We ran r²SCAN+D4 on CuAgB₂S₄ (I-4, tetragonal) (biaxially strained by -1.2% in the (100) plane) and found that its computed VBM–CBM gap is 2.06 eV.
When MgRh₂Al (Fm-3m, cubic) is calculated with HSE, the computed VBM–CBM gap is 0.00 eV.
When arsenopyrite-type FeAsTe is calculated with WC, the computed VBM–CBM gap is 0.66 eV.
When InGa₅BP₇ (R3m, rhombohedral) (in the unit cell of InGa₅BAs₇) is calculated with HSE, the computed VBM–CBM gap is 0.64 eV.
When chalcopyrite copper indium sulfide (I-42d, tetragonal) is calculated with r²SCAN0, the computed VBM–CBM gap is 2.08 eV. As measured, it has a band gap of 1.53 eV (chalcopyrite, 300 K).
We ran N12-SX on PbGeO₄ (Pnc2, orthorhombic) and found that its computed VBM–CBM gap is 1.81 eV.
We ran r²SCAN on WRhPt (Imm2, orthorhombic) and found that its computed VBM–CBM gap is 0.00 eV.
We ran HSE on LiScAuGa (F-43m, cubic) (in the unit cell of LiScAuAl) and found that its computed VBM–CBM gap is 0.61 eV.
We ran HSE on K2TaNbO6 (R3m) and found that its computed VBM–CBM gap is 3.18 eV. Experiment gives KTa0.5Nb0.5O3 (alloy) a band gap of 3.6 eV.
When Pb₂MnO₂Cl₂ (I4/mmm, tetragonal) is calculated with HSE, the computed VBM–CBM gap is 0.00 eV.
When Bi₄Te₃O₄ (Amm2, orthorhombic) is calculated with HSE, the computed VBM–CBM gap is 0.00 eV.
When KAg₂PSe₄ (I-42m, tetragonal) (in the unit cell of KAg₂PS₄) is calculated with HSEsol, the computed VBM–CBM gap is 1.67 eV.
We ran HSE on FeAuF6 (R-3) (+1.6% biaxial strain in the (10-10) plane, other dimensions held) and found that its computed VBM–CBM gap is 2.51 eV.
When Ag₂HgBr₂I₂ (P1, triclinic) is calculated with revM11, the computed VBM–CBM gap is 6.69 eV.
We ran HSE on BaSb (P-6m2, hexagonal) and found that its computed VBM–CBM gap is 0.59 eV.
We ran r²SCAN on CaScCuTe₃ (P2₁/m, monoclinic) and found that its computed VBM–CBM gap is 0.41 eV.
We ran PBEsol+D3 on Cs₂GeCl₅Br (I4mm, tetragonal) (-0.8% uniaxial strain parallel to [110]) and found that its computed VBM–CBM gap is 1.25 eV.
When Y₃GaSe₂ (Immm, orthorhombic) (biaxially strained by +2% in the (001) plane) is calculated with HSE03, the computed VBM–CBM gap is 0.00 eV.
We ran HSE on Cu₂GaBSe₄ (I-4, tetragonal) and found that its computed VBM–CBM gap is 2.12 eV.
When Ba₂Co₂OSe₂F₂ (I4/mmm, tetragonal) is calculated with HSE (remark: doubtful), the computed VBM–CBM gap is 1.61 eV.
When HgZn₃Se₃Te (R3m, rhombohedral) is calculated with HSE, the computed VBM–CBM gap is 1.01 eV.
When germanium(IV) nitride (P31c, trigonal) is calculated with DD-PBE0, the computed VBM–CBM gap is 4.17 eV.
When PtTe (Cmcm, orthorhombic) is calculated with HSE12, the computed VBM–CBM gap is 0.00 eV. Experiment gives PtTe (R-3m) a band gap of 0 eV (a metal, no gap).
We ran HSE on BaWSe₄ (I4₁/amd, tetragonal) (biaxially strained by -1% in the (001) plane) and found that its computed VBM–CBM gap is 1.64 eV.